Lattice constant a, by material and method

SmAg2Ge2 (I4/mmm)
- calculated, GGA-PBEsol: 4.283 Å
- measured: 4.226 Å (powder X-ray diffraction of crushed crystals)
- measured: 4.231 Å (single crystal, 295 K, single-crystal X-ray diffraction)

SrRu4Sb12 (Im-3)
- calculated, r²SCAN: 9.356 Å
- measured: 9.289 Å (filled skutterudite)

Ni2Zn3Si (Fd-3m)
- calculated, GGA-PBE: 10.73 Å
- measured: 10.718 Å (eta (unfilled Ti2Ni type))

LiCrTe2 (P-3m1)
- calculated, GGA-PBEsol: 3.989 Å
- measured: 3.967 Å (4 K, time-of-flight neutron powder diffraction)
- measured: 3.965 Å (1.8 K, neutron powder diffraction)
- measured: 3.949 Å (powder, 300 K, synchrotron X-ray diffraction)
- measured: 3.951 Å (175 K, neutron powder diffraction)